DFT results

With HISS, we obtain for monoclinic TiSnS2Se2 in Cm, no. 8 (-1.6% uniaxial strain along [010]) a calculated energy band gap of 0.00 eV.
Calculations on SrAl2SnO6 in R32 with HSE06 yield a calculated energy band gap of 2.10 eV.
With PBEsol+DMFT, we obtain for V2Se in P4/nmm (+2.4% uniaxial strain along [001], other dimensions held) a calculated energy band gap of 0.00 eV.
With HSE06, we obtain for cubic Hf6WSi in Pm-3, no. 200 a calculated energy band gap of 0.00 eV.
Calculations on monoclinic Co3Au3Sn2 in Pm, no. 6 (-1% uniaxial strain along [010]) with PBEsol yield a calculated energy band gap of 0.00 eV.
With HSE06, we obtain for orthorhombic Rb2PdSSe in Imm2, no. 44 a calculated energy band gap of 2.08 eV.
Calculations on hexagonal TiSiC2 in P63mc, no. 186 (on the lattice of HfSiC2) with WC yield a calculated energy band gap of 1.17 eV.
With vdW-DF2, we obtain for LuNb2Al4 in I4/mmm (+2% biaxial strain in the (001) plane) a calculated energy band gap of 0.00 eV.
With rVV10, we obtain for monoclinic C10H4Br2N4S4 in P21/c, no. 14 (at 1 GPa) a calculated energy band gap of 1.17 eV.
Calculations on tetragonal Sn2ZnS3 in I4/mmm, no. 139 with r2SCAN+rVV10 yield a calculated energy band gap of 0.00 eV.
With MS-PBEl, we obtain for Cu6Al in R-3 a calculated energy band gap of 0.00 eV.
Calculations on hexagonal La3CuSnSe7 in P63, no. 173 with CAM-B3LYP yield a calculated energy band gap of 4.96 eV.
With LDA, we obtain for hexagonal Ta2WPtSe8 in P-6m2, no. 187 a calculated energy band gap of 0.00 eV.
Calculations on cubic LaCo2 in Fd-3m, no. 227 (no spin) with r2SCAN yield a calculated energy band gap of 0.00 eV.
Calculations on monoclinic Ca4Ni4Pb in C2/m, no. 12 with WC yield a calculated energy band gap of 0.00 eV.
With HSE06+D3(BJ), we obtain for TaHf2Se6 in C2/m a calculated energy band gap of 0.00 eV.
With MS-B86bl, we obtain for cubic PbSe in Pm-3m, no. 221 (at 4 GPa) a calculated energy band gap of 0.00 eV. When PbSe (rocksalt, Fm-3m) at ambient pressure is measured, the band gap is 0.26 eV (direct).
Calculations on hexagonal Bi2GeN in P63/mmc, no. 194 with OFR2 yield a calculated energy band gap of 0.00 eV.
Calculations on tetragonal La2Hf2O5Se2 in I4/mmm, no. 139 (-0.75% biaxial strain in the (001) plane) with HSE03 yield a calculated energy band gap of 2.52 eV.
With HSE06, we obtain for Sc3Y2Ga2N7 in R3m (at 6 GPa) a calculated energy band gap of 1.33 eV.
With GFN1-xTB (tight binding), we obtain for orthorhombic Si4Ge3Sn in Pmm2, no. 25 (+4.5% biaxial strain in the (010) plane, other dimensions held) a calculated energy band gap of 0.20 eV.
With GW (G0W0@r2SCAN), we obtain for trigonal BiSbSe2Te in P3m1, no. 156 a calculated energy band gap of 0.87 eV. As measured, BiSbSe2Te (alloy, R-3m) has a band gap of 0.16 eV (300 K, onset of infrared transmittance).
Calculations on Mg3PdGa2Al3 in P-62m with HSE06 yield a calculated energy band gap of 0.00 eV.
Calculations on orthorhombic Mn3Co3Ni2 in Immm, no. 71 (+1% biaxial strain in the (100) plane) with HSE06 yield a calculated energy band gap of 0.00 eV.